When MnCo3O4 [Pmn2_1] is calculated with r2SCAN+U, the volume is 12.3 Å³/atom. We ran DFT (r2SCAN) on HfRb2TeO6 [Fm-3m] and found that its volume is 13.3 Å³/atom. When SnCoLa [P4/nmm] is calculated with DFT (r2SCAN), the volume is 24.9 Å³/atom. We ran HSEsol on SnTl2Br6 [Fm-3m] and found that its volume is 31.2 Å³/atom. We ran r2SCANh on PtSiS [P2_1/c] and found that its volume is 16.4 Å³/atom. We ran r2SCANh on Al2CuLiSe4 [I-4] and found that its volume is 22.2 Å³/atom. When VCu2RbS4 [Ama2] is calculated with r2SCAN+rVV10, the volume is 22.1 Å³/atom. Experiment gives VCu2RbS4 (Ama2) a volume of 22.71 Å³/atom (293 K, diffraction). When WMnKBr6 [Cm] is calculated with r2SCAN+U+rVV10, the volume is 31.8 Å³/atom. When Ag2NaSeI [Fmm2] is calculated with r2SCAN+rVV10, the volume is 25.4 Å³/atom. When BaTl2Te2 [R-3m] is calculated with r2SCAN+rVV10, the volume is 44.5 Å³/atom. When TaO2F [P4/mmm] is calculated with DFT (r2SCAN), the volume is 15.1 Å³/atom. We ran DFT-PBEsol on U2Fe3Rb2O10 [P1] and found that its volume is 14.3 Å³/atom. We ran DFT (r2SCAN) on RuUGe [Pnma] (spin-paired calculation) and found that its volume is 17.8 Å³/atom. When vacancy-ordered double perovskite PdCs2Cl6 is calculated with DFT-PBE, the volume is 32.7 Å³/atom. We ran DFT (r2SCAN) on K2SnSeS [Pnma] and found that its volume is 33.0 Å³/atom. We ran r2SCAN+rVV10 on Cm2Ti2O5S2 [I4/mmm] and found that its volume is 15.3 Å³/atom.